Computed values

| formula | symmetry | case | functional | remark | result | experimental value |
|---|---|---|---|---|---|---|
| ScSi | Cmcm | - | r2SCAN | another defect is cheaper | formation energy E_f of the most favorable swap defect between two different elements 4.66 eV | - |
| AlSb | P42/mnm | - | r²SCAN+rVV10 | - | volume per atom 30.7 Å3/atom | AlSb (F-43m): volume 28.86 Å³/atom (diffraction) |
| Sr2Mg3Se5 | P2/m | - | a fit to the RPA's screening (on r²SCAN's bands) | - | range-separation parameter 1.16 Å⁻¹ | - |
| Ti3Ni2Si3 | Cmcm | (130) face, non-spin-polarized | r2SCAN | - | surface energy σ 1.99 J m-2 | - |
| NbMoAs2S4 | P21/c | - | r2SCAN | - | volume per atom 20.9 Å3/atom | - |
| In4Se3S3 | P3m1 | - | r²SCAN+rVV10 | - | heat of formation -0.71 eV/atom | - |
| HgOsO4 | Cmmm | - | r2SCAN | - | crystal density 9.34 g/cm3; E_hull (compound itself excluded from the hull) 72 meV/atom; cohesive energy E_c 4.13 eV/atom | - |
| LiGeSi7 | P-43m | - | HSE06 | - | computed E_g 0.00 eV | - |
| L12 Fe3Pt | Pm-3m | (111) face | r2SCAN | - | surface energy σ 2.09 J m-2 | - |
| chalcopyrite CuInTe2 | - | - | r2SCAN | - | heat of formation -0.37 eV/atom | formation enthalpy -107.1 kJ/mol, or -0.2775 eV/atom |
| LaThB4C2 | R-3m | (10-14) surface | r2SCAN | - | surface energy σ 1.42 J m-2 | - |
| K2SrCu2Ge2Se6 | C2 | - | HSE06 | - | computed smallest direct band-gap energy E_g,dir 2.42 eV; bandgap calculated with spin–orbit coupling (SOC) 2.35 eV | - |
| Ni3IrGe4 | Pm | (210) face, non-spin-polarized | r²SCAN+rVV10 | - | surface energy σ 1.83 J m-2 | - |
| LiSc3O4 | I4/mmm | (105) surface | r2SCAN | - | workfunction 2.59 eV | - |
| Ac2O3 | Pnma | - | r²SCAN+rVV10 | - | heat of formation -3.56 eV/atom | - |
| MoIrB | Pnma | (001) face | r2SCAN | - | workfunction 4.31 eV | - |